First-principles data

formula & space group & system & method & remark & result & experimental value \\
\hline
Mo₃P & I-42m & - & LAK & doubtful: it includes the strain energy of another functional's geometry & heat of formation -0.32 eV/atom & - \\
t-ZrO₂ & - & +3.6% biaxial strain parallel to (001) & GW (G₀W₀@LDA) & - & calculated bandgap 4.92 eV & unstrained ZrO2 (tetragonal, P42/nmc): band gap = 5.8 eV \\
Ba₂AsTaO₆ & P4/mmm & - & MS2 & doubtful: it includes the strain energy of another functional's geometry & heat of formation -2.63 eV/atom & - \\
W4S3Se5 & Cm & Cm order with 50% unlike pairs & PBE0@PBE & - & calculated smallest valence-to-conduction band gap at the same k-point 2.488 eV & - \\
Ga3PAs2 & Cc & +1.5% biaxial strain in the (010) plane & DFT-r2SCAN & - & mean atomic volume 22.4 Å^3/atom & - \\
HfMo₅CN₅ & P3m1 & -2.25% biaxial strain parallel to (0001), zero out-of-plane strain & PET-MAD-S 1.6 (machine-learned potential) & - & strain energy E_s 21.07 meV/atom; mean in-plane stress σ_∥ (positive = tensile) -15.02 GPa & - \\
SnSi₅C₆ & P3m1 & uniaxial strain ∥ [11-20]: -1.5% & DFT (LDA) & - & calculated smallest valence-to-conduction band gap at the same k-point 2.332 eV & - \\
K₂AuScCl₆ & Fm-3m & - & DFT-r2SCAN & - & heat of formation -1.84 eV/atom & - \\
ordered CdS₀.₆Se₀.₄ & R3m & - & Stillinger-Weber (force field) & - & mean atomic volume 25.9 Å^3/atom & - \\
ordered Sb₂S₁.₅Te₁.₅ & - & 2D form, +2% equibiaxial in-plane strain & LAK & doubtful & conduction band minimum below the vacuum level 5.10 eV & - \\
YLuO₃ & R3c & uniaxial strain ∥ [11-20]: +1.5% & mBJ & - & calculated bandgap 6.59 eV & - \\
NiSi & Pmmn & +3.6% biaxial strain parallel to (010) & DFT-PBEsol & without LO-TO splitting & ω_max(Γ) 375 cm⁻¹ & NiSi (Pnma): highest zone-centre phonon = 398 cm⁻¹ (film, Raman scattering at room temperature) \\
PbZnSSe & R3m & - & DFT-r2SCAN & doubtful: it includes the strain energy of another functional's geometry & heat of formation -0.59 eV/atom & - \\
MgHgTe10 & C2/m & at 2 GPa & DFT-PBEsol & - & mean atomic volume 29.6 Å^3/atom & - \\
vacancy-ordered double perovskite Rb₂TiCl₆ & - & - & DFT-PBE & - & static dielectric constant ε_0 8.6 & - \\
Co₃Cu & P-3m1 & +1.5% biaxial strain parallel to (11-20) & DFT-PBEsol & - & cell length a 2.485 Å; length of lattice vector c 16.35 Å; calculated density 9.251 g/cc; average distance from each atom to its closest neighbor 2.429 Å; minimum first-shell distance around Co 2.421 Å; first-shell Co bond distance (max.) 2.562 Å & - \\
In₂GaSb₃ & P3m1 & +1% biaxial strain parallel to (0001) & MACE-MPA-0 (machine-learned potential) & - & strain energy E_s 1.844 meV/atom; mean in-plane stress σ_∥ (positive = tensile) 0.861 GPa & - \\
ZnRh & Pm-3m & - & PET-OMat-S (machine-learned potential) & - & polycrystalline P-wave velocity 5.041 km s⁻¹; v_t (polycrystal) 2.604 km s⁻¹; Debye temperature Θ_D from the average sound velocity 361.9 K & - \\
ordered CdS₀.₅Se₀.₅ & P-4m2 & - & DFT-PBE & - & cell length a 4.290 Å; length of lattice vector c 6.065 Å; calculated density 4.997 g/cc; average distance from each atom to its closest neighbor 2.606 Å & - \\
FeTe & Cmme & - & DFT-HSE06 & - & maximum local spin moment 3.065 Bohr magnetons & FeTe (P4/nmm): ordered moment = 2 μB (for Fe, approximate value, slight excess Fe, neutron diffraction) \\
La₂V₂O₉ & C2/m & under 5 GPa pressure & DFT-PBE & doubtful: the gap is so narrow that the bands may be crossed or inverted & calculated smallest valence-to-conduction band gap at the same k-point 0.015 eV & - \\
BaSe₃ & P-42₁m & +3% strain along [100], no Poisson relaxation & PET-OMat-S (machine-learned potential) & - & strain energy E_s 3.683 meV/atom; uniaxial stress σ (positive in tension) 1.263 GPa & - \\
ScAs & F-43m & - & DFT-PBE & - & mean atomic volume 28.6 Å^3/atom & ScAs (Fm-3m): volume = 20.39 Å³/atom (diffraction) \\
ordered GaTe₀.₂₅Se₀.₇₅ & P3m1 & uniaxial strain ∥ [1-100]: +0.75% & PBE+D3(BJ) & - & electron band mass 0.08 mₑ & - \\